Simulation summary

At the DD-r2SCANH level, a neutral vacant oxygen site in rhombohedral La2FeAlO6 [No. 148] (40-atom host supercell) (remark: not the ground state) shows a calculated widest gap near the Fermi level of 1.441 eV, a net spin moment of the cell of 18 μB and a largest spin moment on one atom of 4.146 μB. At the HSE06 hybrid DFT level, arsenic on the selenium site (site 3 of 3) in trigonal MgCd3Se3Te [No. 156] (1 out of 12) shows a calculated widest gap near the Fermi level of 1.399 eV and a calculated gap between filled and empty levels of 0.000 eV. At the evGW0@r2SCAN level, a neutral O vacancy (site 5 of 8) in HfTi3O8 [Cm] (36-atom cell) shows a calculated widest gap near the Fermi level of 2.132 eV. At the TASK level, Cs2AuBr7 [I4/mmm] shows a calculated widest gap near the Fermi level of 1.650 eV and a calculated gap between filled and empty levels of 1.650 eV. At the DFT (PBEsol) level, manganese on the lead site (3-fold site) in tetragonal trilead tetraoxide [No. 135] (1 out of 12) (remark: doubtful: the moment doesn't fit the electron count, so bands are partly filled on this k-mesh) shows a calculated widest gap near the Fermi level of 0.466 eV and a calculated gap between filled and empty levels of 0.000 eV. In experiments on undoped Pb3O4 (red lead, P42/mbc), the band gap is 2.14 eV. According to r2SCAN meta-GGA, Sn substituting for Si in Sr3SiO [Imma] (1 in 8) has a calculated widest gap near the Fermi level of 0.376 eV and a calculated gap between filled and empty levels of 0.376 eV. When Sr3SiO (Pnma) is measured, the optical gap is 0.84 eV (from a Tauc plot for a direct gap, at room temperature, by diffuse reflectance, on a pressed powder). At the DD-RSH-CAM level, lanthanum on the scandium site in 2H-ScCuO2 (1 out of 8) shows a calculated widest gap near the Fermi level of 4.325 eV and a calculated gap between filled and empty levels of 4.325 eV. Experimentally, undoped ScCuO2 (phase not stated) has a band gap of 3.5 eV. According to DSH, a neutral vacant niobium site (6-fold site) in monoclinic LaLuNb2O8 [No. 3] (24-atom host supercell) (remark: doubtful) has a calculated widest gap near the Fermi level of 1.872 eV. At the HSE06 hybrid DFT level, a neutral vacant manganese site in triclinic MnCr2Se4 [No. 2] (28-atom host supercell) (remark: doubtful: the moment doesn't fit the electron count, so bands are partly filled on this k-mesh) shows a calculated widest gap near the Fermi level of 0.977 eV, a calculated gap between filled and empty levels of 0.000 eV, a net spin moment of the cell of 3.5 μB and a largest spin moment on one atom of 4.363 μB. According to HSE06 hybrid DFT, selenium on the chlorine site in PbFCl-type gadolinium oxide chloride (1 out of 8) has a calculated widest gap near the Fermi level of 3.678 eV, a calculated gap between filled and empty levels of 1.421 eV, a net spin moment of the cell of 57 μB and a largest spin moment on one atom of 6.935 μB. According to r2SCAN+rVV10, chlorine on the sulfur site in monoclinic BaCoSO [No. 11] (1 out of 8) has a calculated widest gap near the Fermi level of 0.488 eV and a calculated gap between filled and empty levels of 0.488 eV. In experiments on undoped BaCoSO (Cmcm), the band gap is 1.3 eV (single crystal, 295 K, optical conductivity from reflectance). At the DFT-LDA level, orthorhombic SrGa2Te4 [No. 66] shows a calculated widest gap near the Fermi level of 0.383 eV and a calculated gap between filled and empty levels of 0.383 eV. Experimentally, SrGa2Te4 (I4/mcm) has a band gap of 0.93 eV (powder, 295 K, diffuse reflectance). According to HSE06 hybrid DFT, orthorhombic In5Al3Sb8 [No. 38] has a calculated widest gap near the Fermi level of 0.901 eV and a calculated gap between filled and empty levels of 0.901 eV. According to r2SCAN meta-GGA, indium on the cadmium site in cubic Rb2CaCdF6 [No. 225] (1 out of 4) has a calculated widest gap near the Fermi level of 4.569 eV and a calculated gap between filled and empty levels of 0.218 eV. At the DD-RSH-CAM level, a neutral vacant lead site (next to 1 As and 5 I) in triclinic Pb4AsI5 [No. 2] (30-atom host supercell) shows a calculated widest gap near the Fermi level of 1.034 eV and a largest spin moment on one atom of 0.000 μB. At the DFT (PBEsol) level, indium on the cadmium site in monoclinic Cd2MnSbO6 [No. 12] (1 out of 8) (remark: not the ground state; doubtful) shows a calculated widest gap near the Fermi level of 0.290 eV. At the PBE0 level, monoclinic In4GaAl3N8 [No. 8] shows a calculated widest gap near the Fermi level of 2.658 eV and a calculated gap between filled and empty levels of 2.658 eV. At the DFT (PBEsol) level, iodine on the chlorine site in monoclinic Cs4HClBr2 [No. 10] (1 out of 4) shows a calculated widest gap near the Fermi level of 3.182 eV and a calculated gap between filled and empty levels of 3.182 eV. At the HISS level, a neutral Te vacancy (4-fold site) in RuFeTe4 [P2/m] (24-atom cell) shows a calculated widest gap near the Fermi level of 1.011 eV and a calculated gap between filled and empty levels of 1.011 eV. According to r2SCAN meta-GGA, a neutral Al-on-B antisite in Ga4AlBP6 [P3m1] (48-atom cell) has a calculated widest gap near the Fermi level of 0.848 eV and a calculated gap between filled and empty levels of 0.848 eV. According to OFR2, rhombohedral FrNa2Cu3P2 [No. 166] has a calculated widest gap near the Fermi level of 0.463 eV and a calculated gap between filled and empty levels of 0.463 eV. According to DFT-LDA, a neutral O vacancy in β-cristobalite SiO2 [I-42d] (24-atom cell) has a calculated widest gap near the Fermi level of 5.312 eV and a calculated gap between filled and empty levels of 5.312 eV. In the lab, undoped SiO2 (phase not stated) shows a band gap of 9.0 eV (indirect). According to SCAN+rVV10, a neutral vacant zinc site (site 3 of 3) in tetragonal MgCdZn6S8 [No. 111] (32-atom host supercell) has a calculated widest gap near the Fermi level of 2.584 eV and a calculated gap between filled and empty levels of 0.000 eV. At the HSE06 hybrid DFT level, chlorine on the sulfur site (site 3 of 3) in rhombohedral Zn6S5Te [No. 146] (1 out of 20) shows a calculated widest gap near the Fermi level of 2.681 eV and a calculated gap between filled and empty levels of 0.000 eV. According to HISS, CaF2 [Pnma] has a calculated widest gap near the Fermi level of 11.18 eV and a calculated gap between filled and empty levels of 11.18 eV. Experiment gives CaF2 (Fm-3m) a band gap of 12.0 eV (298 K). According to r2SCAN0, BaAg2SiSTe3 [Cm] has a calculated widest gap near the Fermi level of 2.323 eV and a calculated gap between filled and empty levels of 2.323 eV. At the HSE06 hybrid DFT level, a neutral vacant phosphorus site in rhombohedral BSiPN4 [No. 146] (49-atom host supercell) shows a calculated widest gap near the Fermi level of 2.511 eV, a calculated gap between filled and empty levels of 2.511 eV, a net spin moment of the cell of 1 μB and a largest spin moment on one atom of 0.286 μB. According to HISS, a neutral vacant sulfur site (4-fold site) in orthorhombic CsPS3 [No. 71] (40-atom host supercell) has a calculated widest gap near the Fermi level of 3.490 eV and a calculated gap between filled and empty levels of 3.490 eV. According to HSE06 hybrid DFT, germanium on the oxygen site (next to 3 Al and 1 Ti) in β-dialuminium titanium pentaoxide (1 out of 30) has a calculated widest gap near the Fermi level of 2.683 eV and a calculated gap between filled and empty levels of 2.105 eV. At the MN15 level, zinc on the cadmium site in monoclinic Mg2CdSe2Te [No. 8] (1 out of 6) shows a calculated widest gap near the Fermi level of 3.983 eV and a calculated gap between filled and empty levels of 3.983 eV. According to PBEsol+D3(BJ), K substituting for Sr in LiSrBO3 [P21/c] (1 in 4) has a calculated widest gap near the Fermi level of 4.443 eV and a calculated gap between filled and empty levels of 0.000 eV. Experimentally, LiSrBO3 (P21/c) has an optical gap of 5.81 eV (powder, Gd-doped phosphor study, sol-gel, diffuse reflectance). At the HSE06 hybrid DFT level, a neutral vacant antimony site in tetragonal Ga4As3Sb [No. 121] (40-atom host supercell) (remark: doubtful: a hybrid seldom loses a moment, so this one has probably kept a false state from its start) shows a calculated widest gap near the Fermi level of 1.024 eV, a calculated gap between filled and empty levels of 0.000 eV, a net spin moment of the cell of 0.000 μB and a largest spin moment on one atom of 0.000 μB. Experiment gives GaAs0.75Sb0.25 (alloy, F-43m) a band gap of 1.08 eV (film, 300 K, photoemission).